## TiTaSi4 [F222], (110) surface, 4.2 Å film
PBE results
average nearest-neighbor distance: 2.514 Å
film thickness measured between the outermost atomic centers: 2.353 Å
closest atom–atom distance: 2.470 Å

## InGa2P2As, film, in (100) orientation,, around 8 Å in thickness, indices relative to the ordered structure's axes
LDA results
CBM depth below vacuum: 4.06 eV

## Pd2InAs [Pmn21]
WC results
remark: doubtful: it includes the strain energy of another functional's geometry
ΔE_f: -0.45 eV atom⁻¹

## Ga2AlPAs2 [Imm2]
PET-OMAD-S (machine-learned potential) results
ΔE_f: -0.38 eV atom⁻¹

## rock-salt LaAs [Fm-3m], Sn substituting for As, 12.5% Sn
RPBE results
remark: doubtful
density of states within about 0.4 eV of the Fermi energy: 0.339 states/eV per atom

## Hf3ZrO8 [Pmm2], neutral O vacancy (site 5 of 6), 24-atom cell, from the pure elements
PW91 results
remark: doubtful: it includes the strain energy of another functional's geometry
formation energy E_f: 5.92 eV

## hafnium(IV) silicate [P2_1, monoclinic]
MACE-MPA-0 (machine-learned potential) results
mean atomic volume: 20.5 A^3/atom
measured: HfSiO4 (I41/amd): volume = 10.73 Å³/atom (diffraction)

## NbMoN2 (11-20) surface [P-6m2, hexagonal], 5.9 Å thick layer
PBE results
density of states within about 0.2 eV of the Fermi energy: 0.459 states/eV per atom

## sodium tetrafluoroaurate(III) [I4/mcm, tetragonal], Sn replacing Au, substitution level 1/4
PBEsol results
total spin magnetic moment of the cell: 0.999 μB
maximum local spin moment: 0.557 μB

## CsHClF [Ima2, orthorhombic], O replacing Cl, substitution level 1/8
HSE06@PBE results
calculated energy gap between occupied and unoccupied states: 3.610 eV
total spin magnetic moment of the cell: 1 μB
maximum local spin moment: 0.442 μB

## InAs, (110) film, about 11 Å thick
PBE results
calculated band gap: 0.68 eV

## carbon (111) surface [Fd-3m, cubic], d_slab = 4.1 Å, hydrogen termination
HSE06@PBE results
VBM depth below vacuum: 4.68 eV

## lanthanum copper oxysulfide (100) surface [P4/nmm, tetragonal], 7.9 Å thick layer
HSE06 results
CBM depth below vacuum: 1.84 eV

## 3R-gallium monoselenide
LDA results
calculated lowest direct bandgap: 0.772 eV
measured: band gap = 2.1 eV (Photoluminescence)

## Cu2AlGaS4 [I-4, tetragonal]
PBE results
mean atomic volume: 18.9 A^3/atom

## Pt2Ni3Cu (001) surface [P2/m, monoclinic], 18.7 Å thick layer
PBE results
density of states within about 0.2 eV of the Fermi energy: 1.635 states/eV per atom

## 4H-carborundum, P replacing C (site 2 of 2), substitution level 1/16
r2SCAN results
remark: doubtful: it includes the strain energy of another functional's geometry
substitution energy E_sub: 3.20 eV

## Au6AsPS6 [R3, rhombohedral]
PET-MAD-S 1.6 (machine-learned potential) results
mean atomic volume: 22.1 A^3/atom

## ferroelectric lithium metatantalate, neutral vacant O site, supercell of 40 atoms
PBEsol results
mean outward NN displacement Δr around the defect: 0.024 Å
maximum displacement of a host atom from its unrelaxed position: 0.114 Å

## cadmium dichloride [R-3m, rhombohedral], nanosheet, 3-layer slab
HSE06 results
CBM depth below vacuum: 4.03 eV

## Sc4AlN5 [C2/m, monoclinic], neutral vacant N site (next to 2 Al and 4 Sc), supercell of 30 atoms
PBE results
mean outward NN displacement Δr around the defect: 0.081 Å
maximum displacement of a host atom from its unrelaxed position: 0.121 Å

## SnGeTe2 (010) surface [Cm, monoclinic], 6.4 Å thick layer
HSE03 results
CBM depth below vacuum: 4.16 eV

## ZrReSi (10-10) surface [P-62m, hexagonal], 18.0 Å thick layer
SevenNet-0 (machine-learned potential) results
surface energy γ: 2.50 J m-2

## LuGe2NbO8 [I-4m2, tetragonal]
r2SCAN results
effective mass of electrons: 2.13 mₑ